DFT results

HISS gives Sn substituting for Ga (site 3 of 3) in Ca2Zn3Ga4Si (C222) (1 in 12) an electronic density of states near the Fermi level (within about 0.4 eV) of 0.203 states/eV per atom. HSE06+D3(BJ) predicts that a neutral Pt vacancy in VPt2S4Te2 (P-1) (36-atom cell) has an electronic density of states near the Fermi level (within about 0.4 eV) of 0.179 states/eV per atom, a spin polarisation in the vicinity of the Fermi level of 7.72 %, a M$_{tot}$ per cell of 1.963 μB and a highest spin moment of any atom of 1.415 μB. AM05 predicts that P substituting for N (PN) in Sr$_{4}$CaB$_{3}$N$_{6}$ (Im$\bar{3}$m, no. 229) (on 1 of 12 sublattice sites) has an electronic density of states near the Fermi level (within about 0.4 eV) of 0.298 states/eV per atom. GGA-PBEsol predicts that Ba$_{2}$Co$_{2}$SiGe (Imma, no. 74) has an electronic density of states near the Fermi level (within about 0.4 eV) of 0.767 states/eV per atom and an energy of mixing ΔE$_{mix}$ (reference states: BaCoSi and BaCoGe, both in space group P4/nmm) of 0.189 meV per atom. r2SCAN+SOC predicts that Ta$_{6}$RhPt$_{5}$ (Immm, no. 71) has an electronic density of states near the Fermi level (within about 0.4 eV) of 0.544 states/eV per atom. WC predicts that Y$_{4}$AsSe$_{3}$ (Cmmm, no. 65) has an electronic density of states near the Fermi level (within about 0.4 eV) of 0.431 states/eV per atom. r2SCAN+rVV10+SOC predicts that Sc$_{4}$IrPd$_{3}$ (P4/mmm, no. 123) has an electronic density of states near the Fermi level (within about 0.4 eV) of 0.587 states/eV per atom. GAM predicts that ordered TaAs$_{0.4}$P$_{0.6}$ (P$\bar{6}$m2, no. 187) has an electronic density of states near the Fermi level (within about 0.4 eV) of 0.170 states/eV per atom. optB88-vdW gives Ba$_{2}$Sr$_{4}$MgIn (P4mm, no. 99) an electronic density of states near the Fermi level (within about 0.4 eV) of 1.129 states/eV per atom. HSE predicts that Si substituting for Bi in Sc4BBi2 (I4/mmm) (1 in 10) has an electronic density of states near the Fermi level (within about 0.4 eV) of 0.462 states/eV per atom. HSE gives neutral Ir on the Sn site (IrSn) (4-fold site) in Sr$_{2}$Ir$_{4}$ZnSn$_{3}$ (P$\bar{4}$m2, no. 115) (30-atom simulation cell) an electronic density of states near the Fermi level (within about 0.4 eV) of 0.335 states/eV per atom. rMS-RPBEl predicts that Pb substituting for Ru (PbRu) (site 2 of 3) in BiRu$_{3}$O$_{6}$ (R3, no. 146) (on 1 of 9 sublattice sites) has an electronic density of states near the Fermi level (within about 0.4 eV) of 0.564 states/eV per atom. BEEF-vdW gives Zn substituting for Ni (ZnNi) (next to 1 Cr and 11 Ni) in CrNi$_{8}$ (I4/mmm, no. 139) (on 1 of 24 sublattice sites) an electronic density of states near the Fermi level (within about 0.4 eV) of 1.502 states/eV per atom, a spin polarisation in the vicinity of the Fermi level of -4.70 % and a highest spin moment of any atom of 0.940 μB. r2SCAN+D3(BJ) predicts that a neutral vanadium vacancy (Vac$_{\mathrm{V}}$) in V$_{6}$PdAl (Pm$\bar{3}$, no. 200) (32-atom simulation cell) has an electronic density of states near the Fermi level (within about 0.4 eV) of 1.168 states/eV per atom. rVV10 predicts that Sc substituting for Ti (next to 3 S and 3 Se) in Ti2Pt3S5Se5 (P1) (1 in 4) has an electronic density of states near the Fermi level (within about 0.4 eV) of 0.238 states/eV per atom. WC gives full-Heusler MnCo$_{2}$Ge an electronic density of states near the Fermi level (within about 0.4 eV) of 0.401 states/eV per atom, a spin polarisation in the vicinity of the Fermi level of 61.17 % and a highest spin moment of any atom of 2.915 μB. When MnCo2Ge (Fm-3m) is measured, the ordered moment is 3.25 μB (for Mn, XMCD). MS2 gives Al substituting for In (AlIn) (site 2 of 5) in Ag$_{9}$In$_{5}$ (P3m1, no. 156) (Al doping level: 20%) an electronic density of states near the Fermi level (within about 0.4 eV) of 0.317 states/eV per atom. r2SCAN+SOC gives In substituting for Au (6-fold site) in YPdAu4 (R3m) (1 in 16) an electronic density of states near the Fermi level (within about 0.4 eV) of 0.416 states/eV per atom. r²SCAN gives LuCuCoP$_{2}$ (F222, no. 22) an electronic density of states near the Fermi level (within about 0.4 eV) of 0.329 states/eV per atom. r²SCAN predicts that ZrTiMo$_{2}$C$_{4}$ (P$\bar{1}$, no. 2) has an electronic density of states near the Fermi level (within about 0.4 eV) of 0.325 states/eV per atom. HSE predicts that Sb substituting for As (SbAs) in BaNbNiAs$_{2}$ (I$\bar{4}$m2, no. 119) (on 1 of 10 sublattice sites) has an electronic density of states near the Fermi level (within about 0.4 eV) of 0.502 states/eV per atom. HSE gives Au substituting for Pd (AuPd) (next to 2 In and 10 Pd) in Pd$_{5}$In (R32, no. 155) (on 1 of 20 sublattice sites) (remark: doubtful) an electronic density of states near the Fermi level (within about 0.4 eV) of 0.412 states/eV per atom. vdW-DF2 predicts that Fe substituting for Ru (FeRu) in Ti$_{6}$RuCo$_{3}$Cu$_{2}$ (P4mm, no. 99) (on 1 of 4 sublattice sites) has an electronic density of states near the Fermi level (within about 0.4 eV) of 1.138 states/eV per atom, a spin polarisation in the vicinity of the Fermi level of 7.66 % and a highest spin moment of any atom of 0.808 μB. GGA-PBEsol predicts that a neutral Al vacancy (site 6 of 9) in Ni2Ag2Cu2Al9 (P3m1) (45-atom cell) has an electronic density of states near the Fermi level (within about 0.4 eV) of 0.218 states/eV per atom.